RhBr3 (C2/m)
functional: HSEsol
calculated smallest direct gap: 2.732 eV

tetragonal Ac2CdO4 (I4/mmm)
functional: MACE-MPA-0 (machine-learned potential)
volume: 17 Å³ per atom

Sn2Bi2STe4 (R3m), on the lattice of Ge2Bi2STe4
functional: MN15
calculated band gap: 1.1 eV

Ta5Ti3C4 (Cm)
functional: r2SCAN+SOC
volume: 13 Å³ per atom

hexagonal AuCaSi (P-6m2)
functional: rev-vdW-DF2
volume: 21 Å³ per atom

CrIr5 (Cmmm)
functional: hybrid DFT (HSE06)
formation energy: -0.1 eV per atom

cubic SiC2N4 (Pn-3m), pressure: 3 GPa
functional: DFT (r2SCAN)
lowest optical phonon at the zone centre (negative if imaginary): -143.6 cm⁻¹
mean electronic relative permittivity: 2.482
long-wavelength refractive index (mean over directions): 1.575
birefringence (extraordinary less ordinary index): 0.000

tetragonal gallium mononitride (GaN) (P42/mnm)
functional: PET-OMAD-S (machine-learned potential)
shear modulus (Hill average): 83.32 GPa
Young's modulus (Hill average): 214.7 GPa
energy relative to the wurtzite structure: 58.47 meV/atom
Poisson's ratio (Hill average): 0.288
Vickers hardness (empirical estimate): 12.58 GPa
longitudinal speed of sound in a polycrystal: 6.931 km/s
expt.: GaN (P63mc): Young's modulus = 308 GPa (single crystal), Poisson's ratio = 0.255 (isotropic average of measured elastic constants), Vickers hardness = 12 GPa (295 K), longitudinal speed of sound = 7.799 km/s (single crystal, average of measured single-crystal elastic constants); GaN (wurtzite, P63mc): shear modulus = 121 GPa (single crystal, indentation)

orthorhombic La2MgCa (Pmm2)
functional: DFT (r2SCAN)
volume: 34 Å³ per atom

monoclinic NaC2S2 (C2/m)
functional: DFT (r2SCAN)
formation energy: -0.2 eV per atom

monoclinic ordered Mg0.5Hg0.5Se (P21/m)
functional: DFT (r2SCAN)
lowest optical phonon at the zone centre (negative if imaginary): 18.46 cm⁻¹
mean lattice thermal conductivity at 300 K: 1.560 W/(m K)
mean lattice thermal conductivity at 300 K with a single isotope of each element: 1.571 W/(m K)

Ca2Pt2Cd (C2/m)
functional: hybrid DFT (HSE06)
density of states within about 0.4 eV of the Fermi level: 0.334 states/eV per atom

ScGaN2 (P3m1), -1.5% uniaxial strain along [1-100]
functional: DFT (r2SCAN)
volume: 13 Å³ per atom

orthorhombic indium(II) sulfide (InS) (Pnnm), +1.6% (001) biaxial strain
functional: PBEsol on HSE06 bands + spin-orbit coupling
electron mobility at 300 K (mean over directions): 65.71 cm²/(V s)
electron mobility at 300 K (in the strained plane, on average): 65.16 cm²/(V s)
electron mobility at 300 K (normal to the strained plane): 66.80 cm²/(V s)
hole mobility at 300 K (mean over directions): 52.79 cm²/(V s)
hole mobility at 300 K (in the strained plane, on average): 55.02 cm²/(V s)
hole mobility at 300 K (normal to the strained plane): 48.33 cm²/(V s)
expt.: unstrained InS (orthorhombic, Pnnm): electron mobility = 50 cm²/(V s)

LaPt3 (Pm-3m)
functional: HISS
remark: doubtful
mean Fermi velocity: 5.350 10⁵ m/s

SrAu2Te2 (I4/mmm)
functional: revTPSS
density of states within about 0.2 eV of the Fermi level: 0.128 states/eV per atom